Compound & Space group & System & Theory & Remark & Result & experimental value \\
\hline
LiBiI₄ (lithium bismuth iodide) & Imma & (001)-plane biaxial strain: -1% & PBE+D3(BJ) & doubtful & hole mass (harmonic mean over directions) 1.075 m_e & - \\
TaPO5 & C2/c & - & HSE06 & - & computed smallest direct gap 5.195 eV & - \\
BaMnSb₂ (barium manganese antimonide) & I4/mmm & -0.75% uniaxial strain parallel to [001] & PBEsol & - & largest spin moment on one atom 3.608 μB; energy relative to the unstrained cell 0.200 meV/atom; uniaxial stress, positive in tension -0.329 GPa & BaMnSb2 (I4/mmm): ordered moment 3.95 μB (for Mn, at 4 K, by neutron diffraction, on a single crystal) \\
PtNiGe2 & Pmn21 & -3% uniaxial strain along [010] & r²SCAN & - & density of states within about 0.2 eV of the Fermi level 0.334 states/eV per atom & - \\